Calculated properties

Crystal & Symmetry & Case & measured & Theory & Remark & Result \\
\hline
trigonal C4SiTi2W & P3m1, trigonal & - & - & TPSS & - & N(E) within ~0.2 eV of EF 0.273 states/eV per atom \\
tetragonal Ag5Ti2 & I4/mmm, tetragonal & - & - & PET-OMat-S (machine-learned potential) & - & V/N 17.6 Å³ per atom \\
trigonal Co2NiPd & P3m1, trigonal & - & - & HSEsol & - & N(E) within ~0.2 eV of EF 0.505 states/eV per atom; spin polarization ratio near the Fermi energy -56.26 %; highest spin magnetic moment among all atomic sites 2.046 Bohr magnetons \\
tetragonal Ag2AlTi & P4/mmm, tetragonal & - & - & HISS & - & polycrystalline transverse sound velocity 2.163 km s⁻¹; θD from the mean sound velocity 282.0 K \\
trigonal OSeSn & P3_1, trigonal & biaxial ε∥ = +1%, (0001) plane & - & r²SCAN & - & V/N 25.7 Å³ per atom \\
VI3 & C2/m & - & VI3 (R-3): saturation moment per atom = 0.3 μB (magnetization) & HSE06+D3(BJ) & - & magnetic moment 0.50 μB/atom \\
monoclinic Al7As7InP & Cm, monoclinic & biaxial ε∥ = +1.5%, (100) plane & - & r²SCAN & - & directionally averaged hole effective mass (harmonic mean) 0.275 m_e; elastic strain energy 5.331 meV atom⁻¹; half-trace of the in-plane stress tensor (compression negative) 2.415 GPa \\
orthorhombic Ir2TaW3 & Cmmm, orthorhombic & - & - & LDA & - & N(E) within ~0.2 eV of EF 0.469 states/eV per atom \\
orthorhombic Ca3LuNP2 & Immm, orthorhombic & - & - & AM05 & - & V/N 21.2 Å³ per atom \\
tetragonal Ba2BiN6Sc & P4/mmm, tetragonal & - & - & MGGAC & - & calculated band gap 0.00 eV \\
AlBiTe & Cmc21 & on the lattice of AlBiSe & - & HSE & - & calculated band gap 0.00 eV \\
Ta2MnNi & P4/mmm & - & - & GGA-PBEsol & - & ΔEf -0.16 eV per atom \\
tetragonal Al3NiRu2 & P4/mmm, tetragonal & -1.6% uniaxial strain parallel to [001] & - & vdW-DF2 & - & N(E) within ~0.2 eV of EF 0.553 states/eV per atom \\
In3BN2P2 & P3m1 & - & - & GGA-PBEsol & - & ΔEf 0.02 eV per atom \\
orthorhombic Fe2Mn & Immm, orthorhombic & - & - & r²SCAN & not the ground state; doubtful & V/N 13.0 Å³ per atom \\
rhombohedral Bi2FeNaO6 & R3, rhombohedral & - & - & HSE & - & magnetic moment 0.50 μB/atom \\
monoclinic HgNaSe & C2/m, monoclinic & +2% uniaxial strain parallel to [001] & - & HSE & - & calculated band gap 2.00 eV \\
BaRuAs & P4/nmm & - & - & rVV10 & without LO-TO splitting & highest phonon wavenumber at q = 0 (without LO–TO splitting) 244 cm-1 \\
cubic IrSn2 & Fm-3m, cubic & biaxial ε∥ = -0.8%, (001) plane & - & r²SCAN & - & N(E) within ~0.2 eV of EF 0.398 states/eV per atom; average Fermi velocity 8.095 10⁵ m/s; elastic strain energy 1.359 meV atom⁻¹; half-trace of the in-plane stress tensor (compression negative) -1.308 GPa \\
cubic HfNaNbO6Sr & F-43m, cubic & - & - & WC & - & calculated minimum vertical band gap 2.479 eV \\
monoclinic BaGeLi2SSe2Te & Cm, monoclinic & - & - & MACE-MPA-0 (machine-learned potential) & - & lowest ω_opt(Γ) (< 0 if imaginary) 48.95 cm-1 \\
Cd4HgSe5 & I4/mmm & - & - & PET-OMat-S (machine-learned potential) & - & C44 24.27 GPa; Hill-averaged Poisson ratio 0.300; isotropic aggregate VP 3.592 km s⁻¹; polycrystalline transverse sound velocity 1.919 km s⁻¹; θD from the mean sound velocity 221.4 K \\
LiZrPdGa & P-43m & - & - & MACE-MPA-0 (machine-learned potential) & - & V/N 15.9 Å³ per atom \\
orthorhombic Al3In3N3P2Sb & Pmm2, orthorhombic & biaxial ε∥ = +1%, (100) plane & - & MVS & - & N(E) within ~0.4 eV of EF 0.189 states/eV per atom \\